When InGa2N3 (space group P3m1) is calculated with DFT-LDA, the volume per atom is 13 Å³/atom.
We ran PET-OMAD-S (machine-learned potential) on Ruddlesden-Popper Sr₂TiO₄ (space group I4/mmm, No. 139) and found that its volume per atom is 13 Å³/atom. Experimentally, it has a volume of 13.58 Å³/atom (diffraction).
We ran r2SCAN+D3(BJ) on tetragonal Ca1 Si1 Zn1 (space group P4/nmm, No. 129) and found that its volume per atom is 20 Å³/atom.
When RuIrGeSi (space group Cmmm) is calculated with SevenNet-l3i5 (machine-learned potential), the volume per atom is 14 Å³/atom.